(311)-oriented L12 Rh3Sc surface, slab thickness = 5.8 Å by GGA-PBEsol → specific surface energy 2.51 J/m²
ordered Cd0.25Hg0.75Se0.5S0.5 [Cmm2, No. 35] by PBE0-1/3 (remark: doubtful: it includes the strain energy of another functional's geometry) → CdHg3Se4–CdHg3S4 mixing energy (P-43m endmembers as reference) 5.683 meV atom⁻¹
LaCN2F [Cmcm, No. 63], P_N, 1 out of 20 by PET-OMAD-S (machine-learned potential) → energy of substitution 1.53 eV
Bi2InTe4 [R-3m, No. 166] by vdW-DF-cx → mean density of states in a window of roughly ±0.2 eV centred on E_F 0.480 states/eV per atom
IrNbTa2 [P42/mmc, No. 131], neutral Nb_Ir, 32-atom host supercell, chemical potentials taken from the elemental phases by HSE (remark: doubtful: it includes the strain energy of another functional's geometry) → formation enthalpy 2.41 eV
Al2Ga4N3As3 [R3, No. 146] by SevenNet-l3i5 (machine-learned potential) → Debye characteristic temperature from elastic data 240.8 K
PtLa4SeTeS [Imma, No. 74] by HSE (remark: doubtful: it includes the strain energy of another functional's geometry) → La4PtSeS2–La4PtSeTe2 mixing energy (Imma endmembers as reference) 68.05 meV atom⁻¹
GeSi2 [Pmna, No. 53], Co_Si (next to 4 Si), 1 out of 16 by SOGGA (remark: doubtful) → cell spin magnetic moment 0.104 μ_B, highest spin moment of any atom 0.053 μ_B
CsCdVCl6 [P312], neutral H interstitial, 27-atom cell by r²SCAN+D3(BJ) → cell spin magnetic moment 7 μ_B, highest spin moment of any atom 2.207 μ_B
Al2Rh2Ge [P-3m1, No. 164] by MS0 → mean density of states in a window of roughly ±0.4 eV centred on E_F 0.406 states/eV per atom
rock-salt indium phosphide by BEEF-vdW → cell volume per atom 21.6 Å³/atom [expt.: InP (F-43m): volume 25.27 Å³/atom (diffraction)]
(10-10)-oriented Al3RhNb2 surface [P63/mmc, No. 194], slab thickness = 4.5 Å by HSE12 → calculated band gap E_g 0.00 eV
Zn2MgP2, (11-20)-oriented film, thickness t ≈ 8 Å (ordered-cell indices), Cd substitution at the outermost Zn sites by HSE → ionization potential 4.62 eV
Hf2TaS2Se4 [P3m1], neutral Ta-on-Hf antisite (next to 3 S and 3 Se), 36-atom cell by vdW-DF3-opt2 → mean density of states in a window of roughly ±0.4 eV centred on E_F 0.359 states/eV per atom
ZrS2Br2, Sb_S (site 1 of 2) in a sheet, 25% Sb doping by BEEF-vdW (remark: doubtful) → CBM depth below vacuum 5.48 eV
(100)-oriented Sc4CS3 surface [I4/mmm, No. 139], slab thickness = 7.6 Å by r²SCAN+D3(BJ) → mean density of states in a window of roughly ±0.2 eV centred on E_F 0.371 states/eV per atom